Simulation summary

With r2SCAN, from the optical spectrum, we obtain for Zn5Pt11Pd8 [P4/mmm] a Drude plasma frequency of 3.59 eV.
With the Bethe-Salpeter equation (on r2SCAN's bands), we obtain for Ca(OH)2 [P-3m1] a BSE-calculated electron–hole binding energy of the lowest-lying spin-singlet exciton of 0.940 eV, an E(first bright exciton) − E(S1) of 0.000 meV, an energy difference ΔE between the first non-dark singlet state and the lowest singlet state of 0.000 meV, a total oscillator strength of the lowest bright exciton of 5.40 per nm³, an oscillator strength of the first bright exciton along its strongest polarization direction of 8.1 per nm³ and a ΔEST of 196.8 meV.
Calculations on Y2S3 [R-3c] (ISPIN = 1) with r2SCAN+rVV10 yield an average volume per atom of 25.1 Å³ per atom. In experiments on Y2S3 (P21/m), the volume is 23.57 Å³/atom (293 K, diffraction).
With r²SCAN, we obtain for CsHgAs [C2/m] an average volume per atom of 37.8 Å³ per atom.
With r2SCAN, from the optical spectrum, we obtain for Ba2Sr3Zn7 [P-62m] a Drude plasma frequency of 2.59 eV.
Calculations on cuprite-type Ag2O with r²SCAN yield an effective hole mass mh* along the direction of largest mass of 1.13 m_0, a VB1–VB2 splitting at the VBM of 0.00 eV, a minimum energy separation to the next conduction band for states near the CBM of 2.23 eV, a minimum splitting between the top two valence bands near the VBM of 0.00 eV, a splitting between the spin-up and spin-down conduction band minima of 0.00 eV and an abs(Ev↑ − Ev↓) of 0.00 eV.
Calculations on SnPb2Y4Si [Amm2] with r²SCAN yield a ρ_calc of 7.08 g/cc, a ΔE vs. competing phases of 57 meV/atom and an electronic density of states at the Fermi level N(EF) of 0.54 per eV per atom.
Calculations on AuBa2H4 [I4/mmm] with r²SCAN yield a ħω_p (r²SCAN) of 2.56 eV, a r2SCAN square-wire resistivity ρ (w = 8 nm, T = 300 K) of 41.0 micro-ohm cm, a Ziman resistivity ρe-ph at T = 77 K (r²SCAN) of 4.84 micro-ohm cm, a r2SCAN phonon-limited TCR at 300 K of 0.449 % per K, a Drude relaxation time at 300 K (r2SCAN) of 27.8 fs and a ρ_max/ρ_min over crystal directions in r2SCAN of 3.84.